Task: estimate the r2SCAN result for pyrite-type SiN2 ((001) plane strained biaxially by +2.4%) (remark: doubtful).
Answer: orientationally averaged effective hole mass (harmonic average) 0.710 m₀

Q: What does r2SCAN+D4 give for C8O4S2 (space group Pnnm) (remark: without LO-TO splitting)?
A: The top zone-centre optical mode is 1862 1/cm.

Task: estimate the HSEsol result for LiNbIrAl (space group P-42m) ((100) plane strained biaxially by +1.6%).
Answer: D(E) averaged from about 0.4 eV below to about 0.4 eV above EF 0.137 states/eV per atom, E(ε) − E(0) 6.436 meV per atom and mean biaxial stress (tension positive) 4.441 GPa

In experiments on GeBr2 (P21/c), the volume is 30.49 Å³/atom (diffraction).
Q: What does BEEF-vdW give for GeBr2 (space group P-3m1)?
A: The mean atomic volume is 32.8 Å³ per atom.

Q: What does GW (G0W0 from r2SCAN) give for CaNa2I4 (space group C2/m)?
A: The computed smallest direct gap is 5.974 eV.

Q: What does PBEsol give for Rb3KHg2Pb2 (space group Pm) (remark: without LO-TO splitting)?
A: The top zone-centre optical mode is 136 1/cm.

Experiment gives unstrained Mg2PN3 (Cmc21) a volume of 10.87 Å³/atom (diffraction).
Q: What does r2SCAN give for wurtzite-derived Mg2PN3 (+2.4% uniaxial deformation along [010])?
A: The mean atomic volume is 10.8 Å³ per atom.

Q: What does PET-OMat-S (machine-learned potential) give for Mo2Fe3Al (space group P4/mmm)?
A: The lowest ω_opt(Γ) (< 0 if imaginary) is 113.3 1/cm.

Q: What does PET-OMat-S (machine-learned potential) give for Hf2FeCo6 (space group C2/m) (+1% biaxial strain in the (010) plane)?
A: The mean atomic volume is 12.9 Å³ per atom.

Q: What does EV93 give for CsIF (space group I4/mmm)?
A: The conduction-band effective mass is 1.28 m₀.

Q: What does HSE06 give for MnFePt6Ni (space group Fmm2) (remark: doubtful: it includes the strain energy of another functional's geometry)?
A: The formation energy is -0.46 eV atom⁻¹.

Task: estimate the HSE06 result for Si5Se6 (space group C2/m) (remark: doubtful: it includes the strain energy of another functional's geometry).
Answer: formation energy 0.02 eV atom⁻¹

Q: What does SevenNet-0 (machine-learned potential) give for Mg2Cu3Ge (space group P6_3/mmc)?
A: The mean atomic volume is 15.0 Å³ per atom.

Q: What does r2SCAN give for RbAlP (space group C2/m) (+1.6% uniaxial deformation along [010])?
A: The computed smallest direct gap is 1.204 eV.

Q: What does PBEsol give for LaPtAl2 (space group P2_1/m) (using the LaPtSn2 cell parameters)?
A: The D(E) averaged from about 0.2 eV below to about 0.2 eV above EF is 0.852 states/eV per atom.

Measurements on C2H3N (P21/c) find a volume of 9.72 Å³/atom (293 K, diffraction).
Task: estimate the vdW-DF2 result for C2H3N (space group P21/c).
Answer: mean atomic volume 10.3 Å³ per atom

Task: estimate the PBEsol result for GeC (space group P3m1) (pressure: 10 GPa).
Answer: lowest ω_opt(Γ) (< 0 if imaginary) 101.4 1/cm

Q: What does HSE06 give for Pt (space group R-3m) (-1% biaxial strain in the (0001) plane)?
A: The D(E) averaged from about 0.2 eV below to about 0.2 eV above EF is 1.040 states/eV per atom, the ⟨vF⟩ is 6.168 10⁵ m/s, the E(ε) − E(0) is 4.610 meV per atom and the mean biaxial stress (tension positive) is -5.260 GPa.

Task: estimate the r2SCAN result for CeNi (space group Cmcm) (+1% uniaxial deformation along [010]).
Answer: maximum distance from Ce to its first-shell neighbors 3.150 Å

Task: estimate the SOGGA result for Hf2Rh2Zn (space group Immm).
Answer: reflectance at 589 nm 48.05 %, 589 nm refractive index 2.924, Im(ñ) at 589 nm 2.667, 193 nm refractive index 1.593 and Im(ñ) at 193 nm 2.465

Task: estimate the PET-OMat-S (machine-learned potential) result for Cu4SnGeTe6 (space group Cm).
Answer: mean atomic volume 28.5 Å³ per atom

Task: estimate the vdW-DF-cx result for Au8Ag3 (space group C2/m) ((001) plane strained biaxially by +1.5%).
Answer: E(ε) − E(0) 3.046 meV per atom and mean biaxial stress (tension positive) 1.551 GPa

Task: estimate the r2SCAN result for μ-Nb6Co7 (space group R-3m) (at 15 GPa).
Answer: D(E) averaged from about 0.4 eV below to about 0.4 eV above EF 1.038 states/eV per atom, spin polarization near the Fermi level -13.22 % and maximum local spin moment 1.648 Bohr magnetons

Q: What does r2SCAN+rVV10 give for SiTe (space group Cmc2_1) (+1.5% uniaxial deformation along [001])?
A: The avg. transverse strain εT is -0.171 %.

Q: What does HSE12s give for ordered Ta0.5Nb0.5Sn2 (space group I422) ((110) plane strained biaxially by +3%)?
A: The D(E) averaged from about 0.2 eV below to about 0.2 eV above EF is 0.485 states/eV per atom, the E(ε) − E(0) is 26.72 meV per atom and the mean biaxial stress (tension positive) is 6.097 GPa.

Q: What does PBEsol give for Sc3N (space group R-3c) ((10-10) plane strained biaxially by -1.5%)?
A: The D(E) averaged from about 0.2 eV below to about 0.2 eV above EF is 1.271 states/eV per atom, the E(ε) − E(0) is 4.738 meV per atom and the mean biaxial stress (tension positive) is -2.900 GPa.

Task: estimate the PBEsol result for WPdNi2Ge2 (space group P4mm).
Answer: D(E) averaged from about 0.2 eV below to about 0.2 eV above EF 0.770 states/eV per atom

Task: estimate the r2SCAN result for Ca2PdH4 (space group I4/mmm).
Answer: lattice parameter along the a axis 3.550 Å, lattice parameter c 13.82 Å, mass density 3.636 g/cm³ and mean nearest-neighbour (NN) spacing 1.990 Å

Q: What does HSE06 give for MnAu8Cu2 (space group C2/m)?
A: The D(E) averaged from about 0.4 eV below to about 0.4 eV above EF is 0.243 states/eV per atom, the spin polarization near the Fermi level is -2.22 % and the maximum local spin moment is 4.536 Bohr magnetons.

Q: What does r2SCAN give for CeWO4 (space group C2/c)?
A: The magnetic moment per atom is 0.03 μB/atom.

Q: What does BEEF-vdW give for TiNiSi2 (space group Pmn2_1)?
A: The formation energy is -0.52 eV atom⁻¹.

Q: What does r2SCAN give for Ca3MgFe2O9 (space group P-3m1)?
A: The formation energy is -2.33 eV atom⁻¹.